Compound & Space group & Case & measured & Method & Remark & Result \\
\hline
Sc$_{2}$GaAlO$_{6}$ (scandium gallium aluminum oxide) & P$\bar{6}$m2 & -3% biaxial strain in the (0001) plane, other dimensions held & - & LDA & - & computed band gap 3.7 eV \\
chromium sulfide bromide & Pmmn & at 2 GPa & CrSBr (orthorhombic layered van der Waals, Pmmn) at ambient pressure: saturation moment per atom = 0.9167 μB (single crystal, in a saturating field, magnetization) & HSEsol & - & net magnetic moment 1.0 μB per atom \\
PbSi$_{4}$C$_{7}$ & P$\bar{6}$ & - & - & HSE06@PBE & - & computed band gap 0.7 eV \\
In2Ge2O7 & Fd-3m & -1% biaxial strain in the (001) plane & unstrained In2Ge2O7 (C2/m): volume = 12.73 Å³/atom (300 K, diffraction) & PET-OMat-S (machine-learned potential) & - & volume 11 Å³ per atom \\
hexagonal MnPtGa & - & spins ferromagnetic & MnPtGa (Ni2In type, P63/mmc): saturation moment per atom = 0.8767 μB (powder, 4 K, VSM magnetometry) & PBEsol & - & net magnetic moment 1.2 μB per atom \\
titanium disulfide & P$\bar{3}$m1 & -2.4% biaxial strain in the (0001) plane & - & PBE+D3(BJ) & - & density of states within about 0.2 eV of the Fermi level 0.224 states/eV per atom; mean Fermi velocity 4.006 10⁵ m/s; energy relative to the unstrained cell 12.41 meV/atom; mean in-plane stress, positive in tension -4.502 GPa \\
SnWS$_{4}$ (tin tungsten sulfide) & P2/m & - & - & LDA (VWN) & doubtful & density of states within about 0.2 eV of the Fermi level 0.261 states/eV per atom \\
silver aluminum molybdenum oxide AgAlMo₂O₈ & P2, monoclinic & -1.5% equibiaxial strain in (001) & - & HSE06@PBE & - & computed band gap 2.6 eV \\
HfZrSe4 & P-4m2 & at 2 GPa & - & PBEsol & - & lowest optical phonon at the zone centre (negative if imaginary) -41.79 cm⁻¹ \\
silver indium tungstate & P2/c & -1.6% biaxial strain in the (001) plane & AgInW2O8 (P2/c): band gap = 3.12 eV (nanostructure, UV-vis diffuse reflectance) & r2SCAN & - & computed band gap 2.1 eV \\
Al4As3P & P-43m & - & - & r²SCAN+D3(BJ) & - & formation energy -0.6 eV per atom \\
sodium disulfide & P6$_{3}$/mmc & - & Na2S2 (P-62m): formation enthalpy = -397 kJ/mol (298 K) & LDA & - & formation energy -0.3 eV per atom \\
Sn$_{2}$Si$_{4}$C$_{5}$Ge & P3m1 & +2% biaxial strain in the (0001) plane, other dimensions held & - & rev-vdW-DF2 & - & density of states within about 0.4 eV of the Fermi level 0.174 states/eV per atom; energy relative to the unstrained cell 12.43 meV/atom; mean in-plane stress, positive in tension 6.840 GPa \\
Y$_{2}$CH$_{2}$ & I$\bar{4}$m2 & - & - & r2SCAN & - & mean electron effective mass 1.50 electron masses \\
In$_{2}$GaAlSbAs$_{3}$ & Pmm2 & - & - & GW (G0W0@PBE) & - & computed smallest direct gap 0.740 eV \\
Sn$_{2}$S$_{2}$SeTe & P3m1 & - & - & LDA & - & density of states within about 0.4 eV of the Fermi level 0.285 states/eV per atom \\
Si$_{2}$COS & Cc & -1.6% uniaxial strain along [010] & - & PBEsol & - & volume 15 Å³ per atom \\
silica & P3$_{1}$21 & +1.2% biaxial strain in the (0001) plane & - & LDA & - & strain normal to the (0001) plane -0.232 % \\
Co4GeSi3 & R3 & -0.5% biaxial strain in the (0001) plane & - & PBE & - & energy relative to the unstrained cell 0.734 meV/atom; mean in-plane stress, positive in tension -1.904 GPa \\
Ga2AlP2As & P3m1 & - & - & PBE & - & volume 22 Å³ per atom \\
Li2NbBiO6 & R3 & - & - & PBE & - & volume 12 Å³ per atom \\
TaNbAsP & Pmm2 & +1.6% uniaxial strain along [010] & - & PBEsol & - & density of states within about 0.2 eV of the Fermi level 0.151 states/eV per atom; energy relative to the unstrained cell 2.679 meV/atom; uniaxial stress, positive in tension 3.394 GPa \\
Ta$_{3}$NbO$_{10}$ (tantalum niobium oxide) & Pm & +3% shear strain between [100] and [001] & - & LAK & - & computed band gap 2.6 eV \\
SnGeTe2 & P4/nmm & - & - & rev-vdW-DF2 & - & density 6.211 g/cm³; mean distance to the nearest neighbour 3.030 Å; lattice constant a 5.303 Å; lattice constant c 8.489 Å; mean distance from the Te site to its 4 nearest neighbours 3.030 Å \\
HfSi & Cmmm & - & - & PBEsol & - & lowest optical phonon at the zone centre (negative if imaginary) 96.65 cm⁻¹ \\
InAlAsSb & Pm & - & - & r2SCAN & - & volume 29 Å³ per atom \\
CdZn$_{5}$Te$_{6}$ (cadmium zinc telluride) & P3m1 & - & - & PBE & - & density 5.450 g/cm³; mean distance to the nearest neighbour 2.692 Å; lattice constant a 4.406 Å; lattice constant c 21.84 Å; mean distance from the Te site to its 4 nearest neighbours 2.710 Å \\
hafnium oxide & Pca2$_{1}$ & +1.5% biaxial strain in the (001) plane & unstrained HfO2 (phase not stated): band gap = 5.5 eV (bulk) & HSE06@PBE & - & computed band gap 6.2 eV \\
PtNiGe$_{2}$ (platinum nickel germanide) & Pmc2$_{1}$ & +2.4% uniaxial strain along [010] & - & PBE+SOC & - & density of states within about 0.2 eV of the Fermi level 0.302 states/eV per atom \\
CsSr2AsCl2 & P-6m2 & - & - & MACE-MPA-0 (machine-learned potential) & - & volume 35 Å³ per atom \\
brookite titanium dioxide & Pbca & -1% uniaxial strain along [010] & unstrained TiO2 (Pbca): volume = 10.72 Å³/atom (diffraction) & PBE & - & volume 11 Å³ per atom \\
GeSiO4 & P21 & +3% uniaxial strain along [100] & - & MS2 & - & mean electron effective mass 0.57 electron masses \\